Computed values

crystal, space group, case, theory, remark, top optical phonon [cm⁻¹], observed
TiSi3O8, "C2/m, monoclinic", lattice parameters set to GeSi3O8 values, DFT (PBEsol), without LO-TO splitting, 917, -
HfTiTaN3, "P3m1, trigonal", -, PET-MAD-S 1.6 (machine-learned potential), without LO-TO splitting, 558, -
LaBaAlTiO6, "F-43m, cubic", -, MACE-MPA-0 (machine-learned potential), without LO-TO splitting, 736, -
β-trigermanium tetranitride, -, biaxially strained by +3% in the (0001) plane, DFT (PBEsol), without LO-TO splitting, 837, "unstrained Ge3N4 (Fd-3m): highest zone-centre phonon 856 cm⁻¹ (powder, Raman spectroscopy)"
SnSi3Ge4, P-4m2, +1.6% uniaxial strain along [001], DFT (PBE), without LO-TO splitting, 379, -
BeZnS2, "P3m1, trigonal", -, optB88-vdW, doubtful; without LO-TO splitting, 628, -
MgBe2P2, "P-3m1, trigonal", uniaxial [11-20] strain of -2.4%, DFT (PBE), without LO-TO splitting, 539, -
Li3LaBi2, P-3m1, +1% biaxial strain in the (0001) plane, DFT (PBEsol), without LO-TO splitting, 347, -
InAlPSb, "Pmm2, orthorhombic", -, MACE-MPA-0 (machine-learned potential), without LO-TO splitting, 360, -
Pt3S2Se4, "C2/m, monoclinic", biaxially strained by -0.8% in the (001) plane, PET-MAD-S 1.6+D3(BJ) (machine-learned potential), doubtful: it relaxed to a cell whose proportions differ from the given one's by over 8%; without LO-TO splitting, 320, -
CaH2O2, -, "sheet, biaxial strain ε_∥ = -1.5%", PET-OMat-S (machine-learned potential), without LO-TO splitting, 3810, -
indium trifluoride, "R-3c, rhombohedral", 10 GPa, r2SCAN meta-GGA, without LO-TO splitting, 617, -
MgScAlO4, "R3m, rhombohedral", 2 GPa, PET-OMAD-S (machine-learned potential), without LO-TO splitting, 717, "MgScAlO4 (alloy, R-3m) at ambient pressure: highest zone-centre phonon 840 cm⁻¹ (polarised Raman scattering)"
4H-Cu, P63/mmc, +0.5% uniaxial strain along [11-20], EAM (force field), without LO-TO splitting, 259, -
β-trisilicon tetranitride, -, uniaxial [1-100] strain of -1%, CHGNet 0.3.0 (machine-learned potential), without LO-TO splitting, 945, unstrained Si3N4 (P63/m): highest zone-centre phonon 1047 cm⁻¹ (Raman)
zinc telluride, -, -, MACE-MPA-0 (machine-learned potential), without LO-TO splitting, 166, "highest zone-centre phonon 177 cm⁻¹ (zinc blende, single crystal, 300 K, off-resonance Raman)"
platinum(IV) selenide, -, "sheet, biaxial strain ε_∥ = +2%", GFN1-xTB (tight binding), without LO-TO splitting, 213, -
AlYO3, "P3m1, trigonal", biaxially strained by +1% in the (0001) plane, DFT (PBEsol), without LO-TO splitting, 726, -
HfSi3O8, C2/m, -, DFT (PBE), without LO-TO splitting, 860, -
InAuSb2, "P3m1, trigonal", -, DFT (PBE), without LO-TO splitting, 156, -
RuCoNiSi6, "Imm2, orthorhombic", -, PET-OMat-S (machine-learned potential), without LO-TO splitting, 362, -
orthorhombic lanthanum scandium oxide, -, uniaxial [100] strain of +3%, r2SCAN meta-GGA, without LO-TO splitting, 654, -
In3AlGa2P6, "P31m, trigonal", biaxially strained by +2% in the (0001) plane, r2SCAN+D3(BJ), without LO-TO splitting, 413, -
CuPt-ordered InP0.5As0.5, -, uniaxial [0001] strain of -0.5%, DFT (PBE), without LO-TO splitting, 293, -